formula, symmetry, case, expt., theory, Curie point from an HSE06 fit to magnetic orderings [K]
iron molybdenum oxide (Fe3MoO6), "R-3, no. 148", transition: Curie, -, "HSE06 fit to orders, Monte Carlo", 680
gadolinium chromium oxide (GdCrO4), "I4_1/amd, no. 141", "couplings: orders-hse06, transition: Curie, tesla: 5", "Curie temperature 21.3 K (for Cr, of the Cr moments, by magnetisation and heat capacity)", "HSE06 fit to orders, Monte Carlo", 12
iron scandium vanadium oxide (Fe2ScVO6), "R3, no. 146", transition: Curie, -, "HSE06 fit to orders, Monte Carlo", 333
NiMn2O4, P4122, transition: Curie, NiMn2O4 (Fd-3m): Curie temperature 100 K (approximate), "HSE06 fit to orders, Monte Carlo", 136